With PBEsol+SOC, we obtain for HfPd5 (Cmmm) (on the lattice of TiPd5) a D(E) averaged from about 0.2 eV below to about 0.2 eV above EF of 0.430 states/eV per atom.
Calculations on CaCu4In (No. 216) with LAK (remark: doubtful: it includes the strain energy of another functional's geometry) yield a formation enthalpy of -0.15 eV/atom.
With r²SCAN, we obtain for WVN (P3m1) a formation enthalpy of -0.49 eV/atom.
With PBEsol, we obtain for MgZn3O4 (No. 156) (+2.25% strain applied along the [0001] axis) an atomic volume of 11.9 A^3/atom.
With r2SCAN+D3(BJ), we obtain for LiMgH3 (No. 161) (+2.25% shear deformation between [11-20] and [1-100]) a theoretical band-gap energy of 4.70 eV.
With RPA@r2SCAN, we obtain for TiMo3N4 (P-6m2) (remark: doubtful: it includes the strain energy of another functional's geometry) a formation enthalpy of -0.69 eV/atom.
With HSE06, we obtain for MgCd2Se2Te (No. 8) a theoretical band-gap energy of 1.83 eV.
Calculations on Al3GaN2As2 (No. 38) with r2SCAN+rVV10 yield a D(E) averaged from about 0.2 eV below to about 0.2 eV above EF of 0.141 states/eV per atom.
Calculations on CsSnF3 (No. 161) with r²SCAN yield an atomic volume of 23.3 A^3/atom. Experimentally, CsSnF3 (P21/c) has a volume of 22.72 Å³/atom (296 K, diffraction).
With HSE06+D3(BJ), we obtain for HgP2 (No. 194) (at a pressure of 2 GPa) a theoretical band-gap energy of 0.00 eV.
With LDA, we obtain for GaY2ScN4 (Cm) a formation enthalpy of -1.67 eV/atom.
With LDA, we obtain for Mg2RhAl2In (No. 12) (remark: doubtful: it includes the strain energy of another functional's geometry) a ΔH_mix relative to Mg2RhAl3 (R-3m) and Mg2RhIn3 (R-3m) of 17.02 meV/atom.